Computed values

r²SCAN run on Y6As2PS3 [C2/m] (remark: metallic, and in good metals electrons carry most of the heat) finished: Pugh ratio (K/G) = 1.49, compressional wave velocity = 5.84 km s⁻¹, sound velocity v_T (shear mode) = 3.48 km s⁻¹, mean sound velocity v_m = 3.85 km s⁻¹, Debye temperature = 405 K, minimum phonon thermal conductivity = 0.89 W/(m·K)
r²SCAN run on intermetallic TmCuIn [P-62m] (remark: metallic, and in good metals electrons carry most of the heat) finished: Pugh ratio (K/G) = 1.88, compressional wave velocity = 3.97 km s⁻¹, sound velocity v_T (shear mode) = 2.22 km s⁻¹, mean sound velocity v_m = 2.47 km s⁻¹, Debye temperature = 270 K, minimum phonon thermal conductivity = 0.63 W/(m·K)
r²SCAN run on intermetallic Ni5Ir4 [I4/mmm] (remark: metallic, and in good metals electrons carry most of the heat) finished: Pugh ratio (K/G) = 2.05, compressional wave velocity = 5.35 km s⁻¹, sound velocity v_T (shear mode) = 2.91 km s⁻¹, mean sound velocity v_m = 3.24 km s⁻¹, Debye temperature = 418 K, minimum phonon thermal conductivity = 1.2 W/(m·K)
r²SCAN+rVV10 run on BiGeTe3 [C2/m] finished: Pugh ratio (K/G) = 1.55, compressional wave velocity = 2.89 km s⁻¹, sound velocity v_T (shear mode) = 1.70 km s⁻¹, mean sound velocity v_m = 1.89 km s⁻¹, Debye temperature = 177 K, minimum phonon thermal conductivity = 0.35 W/(m·K)
r²SCAN run on BiSc4AsTe2 [P2/m] (remark: metallic, and in good metals electrons carry most of the heat) finished: Pugh ratio (K/G) = 1.63, compressional wave velocity = 4.59 km s⁻¹, sound velocity v_T (shear mode) = 2.67 km s⁻¹, mean sound velocity v_m = 2.96 km s⁻¹, Debye temperature = 303 K, minimum phonon thermal conductivity = 0.65 W/(m·K)
r²SCAN+rVV10 run on PtRb2BrCl3 [Amm2] finished: Pugh ratio (K/G) = 1.69, compressional wave velocity = 2.58 km s⁻¹, sound velocity v_T (shear mode) = 1.48 km s⁻¹, mean sound velocity v_m = 1.65 km s⁻¹, Debye temperature = 154 K, minimum phonon thermal conductivity = 0.30 W/(m·K)
r²SCAN+U run on KTi2F7 [P2/m] finished: Pugh ratio (K/G) = 2.18, compressional wave velocity = 6.39 km s⁻¹, sound velocity v_T (shear mode) = 3.41 km s⁻¹, mean sound velocity v_m = 3.81 km s⁻¹, Debye temperature = 479 K, minimum phonon thermal conductivity = 1.3 W/(m·K)
r²SCAN run on palladium aluminum germanide Pd4Al3Ge [R3] (remark: metallic, and in good metals electrons carry most of the heat) finished: Pugh ratio (K/G) = 2.31, compressional wave velocity = 5.55 km s⁻¹, sound velocity v_T (shear mode) = 2.91 km s⁻¹, mean sound velocity v_m = 3.26 km s⁻¹, Debye temperature = 397 K, minimum phonon thermal conductivity = 1.1 W/(m·K)
r²SCAN+U run on Ba2MnO6H6 [P21/c] finished: Pugh ratio (K/G) = 2.18, compressional wave velocity = 4.06 km s⁻¹, sound velocity v_T (shear mode) = 2.16 km s⁻¹, mean sound velocity v_m = 2.42 km s⁻¹, Debye temperature = 324 K, minimum phonon thermal conductivity = 0.94 W/(m·K)
r²SCAN run on intermetallic CaPdAl3 [Pnma] (remark: metallic, and in good metals electrons carry most of the heat) finished: Pugh ratio (K/G) = 1.86, compressional wave velocity = 5.91 km s⁻¹, sound velocity v_T (shear mode) = 3.31 km s⁻¹, mean sound velocity v_m = 3.68 km s⁻¹, Debye temperature = 409 K, minimum phonon thermal conductivity = 0.97 W/(m·K)
r²SCAN run on intermetallic MnAu5Al [P4/mmm] (remark: metallic, and in good metals electrons carry most of the heat) finished: Pugh ratio (K/G) = 4.49, compressional wave velocity = 3.42 km s⁻¹, sound velocity v_T (shear mode) = 1.42 km s⁻¹, mean sound velocity v_m = 1.60 km s⁻¹, Debye temperature = 183 K, minimum phonon thermal conductivity = 0.51 W/(m·K)
r²SCAN run on yttrium bismuth oxide Y3BiO7 [P-1] finished: Pugh ratio (K/G) = 1.99, compressional wave velocity = 6.27 km s⁻¹, sound velocity v_T (shear mode) = 3.44 km s⁻¹, mean sound velocity v_m = 3.84 km s⁻¹, Debye temperature = 476 K, minimum phonon thermal conductivity = 1.3 W/(m·K)
r²SCAN run on intermetallic Ti5WCo4 [P4/mmm] (remark: metallic, and in good metals electrons carry most of the heat) finished: Pugh ratio (K/G) = 2.13, compressional wave velocity = 5.86 km s⁻¹, sound velocity v_T (shear mode) = 3.15 km s⁻¹, mean sound velocity v_m = 3.51 km s⁻¹, Debye temperature = 435 K, minimum phonon thermal conductivity = 1.2 W/(m·K)
r²SCAN run on CaMg3Zn3 [P63/m] (remark: metallic, and in good metals electrons carry most of the heat) finished: Pugh ratio (K/G) = 2.65, compressional wave velocity = 4.16 km s⁻¹, sound velocity v_T (shear mode) = 2.08 km s⁻¹, mean sound velocity v_m = 2.34 km s⁻¹, Debye temperature = 254 K, minimum phonon thermal conductivity = 0.62 W/(m·K)
r²SCAN run on La3Co2Al3 [C2/m] (remark: metallic, and in good metals electrons carry most of the heat) finished: Pugh ratio (K/G) = 2.04, compressional wave velocity = 4.31 km s⁻¹, sound velocity v_T (shear mode) = 2.34 km s⁻¹, mean sound velocity v_m = 2.61 km s⁻¹, Debye temperature = 277 K, minimum phonon thermal conductivity = 0.63 W/(m·K)
r²SCAN run on fcc titanium (remark: metallic, and in good metals electrons carry most of the heat) finished: Pugh ratio (K/G) = 2.27, compressional wave velocity = 5.21 km s⁻¹, sound velocity v_T (shear mode) = 2.75 km s⁻¹, mean sound velocity v_m = 3.07 km s⁻¹, Debye temperature = 353 K, minimum phonon thermal conductivity = 0.89 W/(m·K) [experiment: Ti (P63/mmc): transverse speed of sound 3.1 km/s (iodide titanium crystal bar), mean speed of sound 3.539 km/s (polycrystal, 298 K, Debye average of ultrasonic velocities), Debye temperature 403 K (polycrystal, from elastic constants, from room-temperature ultrasonic velocities); Ti (phase not stated): longitudinal speed of sound 6070 m/s (polycrystal, 293 K, isotropic, unbounded solid)]
r²SCAN run on intermetallic Sc3Pt5 [Cmmm] (remark: metallic, and in good metals electrons carry most of the heat) finished: Pugh ratio (K/G) = 3.94, compressional wave velocity = 4.08 km s⁻¹, sound velocity v_T (shear mode) = 1.78 km s⁻¹, mean sound velocity v_m = 2.01 km s⁻¹, Debye temperature = 234 K, minimum phonon thermal conductivity = 0.65 W/(m·K)
r²SCAN run on Dy3AlC [Pm-3m] (remark: metallic, and in good metals electrons carry most of the heat) finished: Pugh ratio (K/G) = 1.22, compressional wave velocity = 4.82 km s⁻¹, sound velocity v_T (shear mode) = 3.01 km s⁻¹, mean sound velocity v_m = 3.32 km s⁻¹, Debye temperature = 347 K, minimum phonon thermal conductivity = 0.74 W/(m·K)
r²SCAN run on Rh2NiGa [P4/mmm] (remark: metallic, and in good metals electrons carry most of the heat) finished: Pugh ratio (K/G) = 2.31, compressional wave velocity = 5.68 km s⁻¹, sound velocity v_T (shear mode) = 2.98 km s⁻¹, mean sound velocity v_m = 3.33 km s⁻¹, Debye temperature = 422 K, minimum phonon thermal conductivity = 1.2 W/(m·K)
r²SCAN run on intermetallic Fe2Pd [Fd-3m] (remark: metallic, and in good metals electrons carry most of the heat) finished: Pugh ratio (K/G) = 2.01, compressional wave velocity = 5.57 km s⁻¹, sound velocity v_T (shear mode) = 3.05 km s⁻¹, mean sound velocity v_m = 3.40 km s⁻¹, Debye temperature = 430 K, minimum phonon thermal conductivity = 1.2 W/(m·K)
r²SCAN run on CaK3HAs2O8 [C2/m] finished: Pugh ratio (K/G) = 1.81, compressional wave velocity = 5.36 km s⁻¹, sound velocity v_T (shear mode) = 3.02 km s⁻¹, mean sound velocity v_m = 3.36 km s⁻¹, Debye temperature = 404 K, minimum phonon thermal conductivity = 1.0 W/(m·K)
r²SCAN+rVV10 run on zirconium tin oxide ZrSnO3 [R-3] finished: Pugh ratio (K/G) = 1.67, compressional wave velocity = 3.82 km s⁻¹, sound velocity v_T (shear mode) = 2.20 km s⁻¹, mean sound velocity v_m = 2.44 km s⁻¹, Debye temperature = 282 K, minimum phonon thermal conductivity = 0.69 W/(m·K)
r²SCAN run on intermetallic La6ZnIn5 [Cmmm] (remark: metallic, and in good metals electrons carry most of the heat) finished: Pugh ratio (K/G) = 2.17, compressional wave velocity = 3.48 km s⁻¹, sound velocity v_T (shear mode) = 1.86 km s⁻¹, mean sound velocity v_m = 2.08 km s⁻¹, Debye temperature = 198 K, minimum phonon thermal conductivity = 0.41 W/(m·K)
r²SCAN run on Ca4SiN4 [P21/c] finished: Pugh ratio (K/G) = 1.86, compressional wave velocity = 7.22 km s⁻¹, sound velocity v_T (shear mode) = 4.04 km s⁻¹, mean sound velocity v_m = 4.49 km s⁻¹, Debye temperature = 544 K, minimum phonon thermal conductivity = 1.4 W/(m·K)